Simulation summary

Task: estimate the GW (G0W0@r2SCAN) result for cubic rubidium indium bismuth bromide Rb<sub>2</sub>InBiBr<sub>6</sub> in Fm-3m (on the lattice of Rb2InBiI6).
Answer: calculated E<sub>g</sub> 3.3 eV

Q: What does PET-MAD-S 1.6 (machine-learned potential) give for monoclinic Hg<sub>4</sub>ZnSeTe<sub>4</sub> in Cm?
A: The bulk elastic modulus is 42 GPa.

Q: What does PET-MAD-S 1.6+D3(BJ) (machine-learned potential) give for monoclinic Ag<sub>2</sub>ZnSiSeTe<sub>3</sub> in Cm?
A: The volume is 28 Å³ per atom.

Task: estimate the rVV10 result for cubic intermetallic MnTaMoIr in P-43m.
Answer: spin-orbit-induced magnetic anisotropy energy (positive for an easy axis) 0.000 meV per atom, K<sub>u</sub> 0.000 MJ/m³, orbital part of the moment on the most strongly magnetic element 0.080 μ_B, ΔE vs. F-43m order 12.50 meV per atom, ν<sub>H</sub> 0.329 and polycrystalline P-wave velocity 4.893 km s⁻¹

As measured, unstrained FeS2 (pyrite, cubic, Pa-3) has a highest zone-centre phonon of 430 cm⁻¹ (single crystal, 300 K, micro-Raman).
Task: estimate the MACE-MPA-0 (machine-learned potential) result for FeS2 in Pnnm (on the lattice of FeSe2) (remark: without LO-TO splitting).
Answer: highest-frequency Γ mode without LO–TO splitting 249 cm⁻¹

Task: estimate the rVV10 result for triclinic C<sub>2</sub>Cl<sub>16</sub>Si<sub>6</sub> in P-1 (at 1.5 GPa).
Answer: electron effective mass 1.03 mₑ

Q: What does r²SCAN give for monoclinic lead mercury selenide PbHgSe<sub>2</sub> in C2/m?
A: The crystal density is 8.868 g/cm^3, the avg. NN distance r<sub>NN</sub> is 2.930 angstrom, the lattice parameter along the a axis is 13.95 angstrom, the b-axis lattice constant is 4.208 angstrom, the c-axis lattice parameter is 7.295 angstrom and the conventional unit cell angle β is 98.45 °.

Q: What does r²SCAN give for cubic cesium cobalt bromide CsCoBr<sub>3</sub> in Pm-3m (remark: not the ground state)?
A: The volume is 29 Å³ per atom.